Simulation summary

## Tl2FeVS4 in P4222
DFT-HSE06 results
formation enthalpy: -0.75 eV atom⁻¹

## Cs2PbF6 in P-3m1
r2SCAN+rVV10 results
bulk elastic modulus: 29 GPa

## tetragonal Ba2AlMoO6 in I4/mmm, tetragonal
r2SCAN+U results
calculated VBM–CBM gap: 0.85 eV

## tetragonal Ba2US6 in P42/nmc, tetragonal
DFT-PBE results
average volume per atom: 26.2 A^3/atom
experimental value: volume 25.62 Å³/atom (100 K, diffraction)